We ran SevenNet-l3i5 (machine-learned potential) on tetragonal Ti$_2$LaRbO$_6$ (space group P4/mmm) and found that its formation enthalpy is -3.01 eV per atom. When rhombohedral carbon (C) (space group R$\bar{3}$m) (-1% biaxial strain in the (0001) plane) is calculated with rev-vdW-DF2, the unit cell dimension a is 2.444 Å, the c-axis lattice parameter is 20.24 Å, the mass density is 2.287 g/cc, the average nearest-neighbor distance ⟨d$_{NN}$⟩ is 1.411 Å, the shortest bond length from C to its first coordination sphere is 1.411 Å and the longest C–X distance (X = first-shell neighbor) is 1.411 Å. In the lab, unstrained C (lonsdaleite, P63/mmc) shows a density of 3.51 g/cm³. When InAlO3 (space group R3c) is calculated with PBE+D3, the mean atomic volume is 10.4 Å3/atom. We ran MACE-MPA-0 (machine-learned potential) on tetragonal LN (LiNbO$_3$) (space group P4mm) (+1.12% shear strain between [001] and [110]) and found that its lowest zone-centre optic mode frequency (negative when imaginary) is 185.8 cm⁻¹. When monoclinic ordered Ga$_{0.5}$In$_{0.5}$As$_{0.5}$Sb$_{0.5}$ (space group C2/m) (at 6 GPa) is calculated with GGA-PBEsol, the longest Ga–X distance (X = first-shell neighbor) is 3.008 Å and the ΔV/V is -7.410 %. When trigonal tellurium (-0.75% uniaxial strain along [11-20]) is calculated with PBE+D3(BJ) (remark: without LO-TO splitting), the highest-frequency Γ mode without LO–TO splitting is 125 cm⁻¹. When unstrained Te (P3221) is measured, the highest zone-centre phonon is 141 cm⁻¹ (Raman at room temperature). We ran SevenNet-l3i5 (machine-learned potential) on tetragonal Sn₂GaNbO₆ (space group P4/mmm, #123) and found that its lowest zone-centre optic mode frequency (negative when imaginary) is -196.8 cm⁻¹. When a 2D form of Sn$_3$SSe$_5$ is calculated with GGA-PBEsol (remark: doubtful), the electron effective mass is 0.32 m_0. When orthorhombic ordered Sn$_{0.5}$Si$_{0.5}$ (space group Pmma) (-2% biaxial strain in the (010) plane) is calculated with MACE-MPA-0 (machine-learned potential), the mean atomic volume is 26.6 Å3/atom. We ran vdW-DF on monoclinic ordered Ga$_{0.75}$Al$_{0.25}$N (space group Cm) and found that its calculated lowest direct bandgap is 2.681 eV. Experimentally, Ga0.75Al0.25N (alloy, P63mc) has a band gap of 3.95 eV (film, 106 nm, 300 K, spectroscopic ellipsometry). When trigonal NbTiCrN$_3$ (space group P3m1) is calculated with rSCAN (remark: doubtful: it includes the strain energy of another functional's geometry), the formation enthalpy is -1.24 eV per atom. When tetragonal Hf$_2$SrPbO$_6$ (space group P4/mmm) (at 3 GPa) is calculated with WC, the calculated lowest direct bandgap is 3.168 eV. We ran optB88-vdW on rhombohedral AgLiCl$_2$ (space group R$\bar{3}$m) (+0.8% uniaxial strain along [1-100]) and found that its elastic strain energy is 0.121 meV/atom and its uniaxial tensile stress (negative in compression) is 0.208 GPa. When monoclinic AlSc$_2$YN$_4$ (space group C2) (-1.5% biaxial strain in the (100) plane) is calculated with GGA-PBEsol, the longest Sc–X distance (X = first-shell neighbor) is 2.297 Å and the (100) out-of-plane strain is 0.706 %. We ran r²SCAN on ZrTiSe4 (space group P-4m2) (at 0.5 GPa) and found that its mean atomic volume is 22.7 Å3/atom. Measurements on ZrTiSe4 (P2/m) at ambient pressure find a volume of 23.13 Å³/atom (diffraction). We ran HSE06@PBE on rhombohedral HgCsAs$_3$O$_6$ (space group R3) (+2% biaxial strain in the (0001) plane) and found that its calculated lowest direct bandgap is 2.903 eV. When tetragonal ordered AlTa$_{0.5}$Nb$_{0.5}$O$_4$ (space group I$\bar{4}$) is calculated with LAK (remark: doubtful: it includes the strain energy of another functional's geometry), the formation enthalpy is -3.12 eV per atom. We ran PBE+D3(BJ) on GeC (space group R-3m) (at 4.5 GPa) and found that its electron effective mass is 0.24 m_0. When Cd2Al3InSe8 (space group C2) is calculated with GGA-PBE, the directionally averaged hole effective mass (harmonic mean) is 0.389 m_0. We ran vdW-DF on rhombohedral AlZn$_2$Li$_2$Sb (space group R3m) and found that its formation enthalpy is -0.29 eV per atom. We ran PET-OMat-S (machine-learned potential) on GeSi2N4 (space group Pm) (+1.5% uniaxial strain along [010]) and found that its elastic strain energy is 3.292 meV/atom and its uniaxial tensile stress (negative in compression) is 6.181 GPa. When tungsten (W) is calculated with GFN1-xTB (tight binding), the compression modulus is 285 GPa. In the lab, it shows a bulk modulus of 311 GPa (bcc, single crystal, 300 K, adiabatic). When hexagonal molybdenum sulfide selenide (MoSeS) (space group P$\bar{6}$m2) (-0.75% biaxial strain in the (0001) plane) is calculated with GFN1-xTB (tight binding) (remark: doubtful: it relaxed to a cell whose proportions differ from the given one's by over 8%), the mean atomic volume is 18.8 Å3/atom. When cubic rubidium selenide (at 1 GPa) is calculated with LDA, the mean atomic volume is 37.5 Å3/atom. In the lab, Rb2Se (Fm-3m) at ambient pressure shows a volume of 42.97 Å³/atom (diffraction).